We ran DFT-LDA on Mo2W5 [R-3m] and found that its calculated band gap is 0.00 eV.
When Ca2MgF6 [I4/mmm] is calculated with r²SCAN, the enthalpy of formation is -3.95 eV per atom.
We ran r²SCAN+rVV10 on Rb2TaSBr5 [I4mm] (remark: doubtful) and found that its electron band mass is 1.21 m_e.
When ScAgSe2 [P3m1] is calculated with PET-OMat-S (machine-learned potential), the enthalpy of formation is -1.08 eV per atom.
We ran rev-vdW-DF2 on CdSiN2 [I-4m2] and found that its average volume per atom is 19.4 A^3/atom.
We ran rev-vdW-DF2 on CuAgIn2Se4 [I-4] and found that its calculated band gap is 0.00 eV. In experiments on CuAgIn2Se4 (alloy, I-42d), the band gap is 1.09 eV (film, 300 K, optical transmission).
When FeNi4 [Immm] is calculated with r²SCAN, the maximum distance from Ni to its first-shell neighbors is 2.518 Å.
When InSbS4 [P2/m] (-1% [010] uniaxial strain) is calculated with r²SCAN0, the calculated smallest direct gap is 2.477 eV.
When Sn4N [Cmmm] is calculated with GGA-PBEsol (remark: without LO-TO splitting), the highest optical phonon frequency at Γ is 230 1/cm.
We ran MACE-MPA-0 (machine-learned potential) on MgY3C [Pm-3m] and found that its average volume per atom is 24.5 A^3/atom.
When ScInGaN3 [P3m1] (+1.5% uniaxial strain along [0001], other dimensions held) is calculated with r²SCAN, the calculated smallest direct gap is 2.026 eV.
We ran GGA-PBEsol on SrHfAu2Ga2 [P-6m2] and found that its stiffness matrix element C33 is 115.3 GPa, its stiffness matrix element C44 is 33.10 GPa, its ħω_p (directional average) is 3.685 eV, its ab-plane unscreened plasma frequency is 4.012 eV, its ωp ∥ c is 2.926 eV and its product of resistivity and electron mean free path, averaged over directions is 23.77 10⁻¹⁶ Ω m².